HSE06 gives orthorhombic perovskite VCaO$_{3}$ a volume per atom of 10.7 Å³ per atom.
r2SCAN predicts that MgBaPF [P4/nmm] has a volume per atom of 22.2 Å³ per atom.
r²SCAN+rVV10 gives BaRh2Ge4S6 [Pbca] a volume per atom of 19.8 Å³ per atom. When it is measured, the volume is 19.70 Å³/atom (293 K, diffraction).
r2SCAN predicts that Rb2GeS3 [C2/m] has a volume per atom of 31.1 Å³ per atom. Experiment gives it a volume of 30.40 Å³/atom (296 K, diffraction).
r2SCAN gives CaY2BeO5 [Pnma] a volume per atom of 11.2 Å³ per atom.
r²SCAN+rVV10 gives Zn$_{5}$TeSe$_{4}$ [R3m] a volume per atom of 23.5 Å³ per atom.
r²SCAN+U predicts that Ag5Cr2F12 [C2/m] has a volume per atom of 14.3 Å³ per atom.
r2SCAN predicts that NaGeBO$_{4}$ [I-4] has a volume per atom of 11.4 Å³ per atom.
r2SCAN gives HfCa$_{2}$O$_{4}$ [Pbam] a volume per atom of 13.1 Å³ per atom.
r²SCAN+U gives A-site-ordered perovskite Fe$_{4}$Cu$_{3}$NdO$_{12}$ a volume per atom of 10.2 Å³ per atom. As measured, it has a volume of 9.92 Å³/atom (300 K, diffraction).
r2SCAN gives SnPdTm [P-62m] a volume per atom of 21.0 Å³ per atom.
r²SCAN+rVV10 gives SrIn$_{2}$O$_{4}$ (strontium indate) [Fd-3m] a volume per atom of 15.0 Å³ per atom. Experimentally, SrIn2O4 (Pnma) has a volume of 13.10 Å³/atom (diffraction).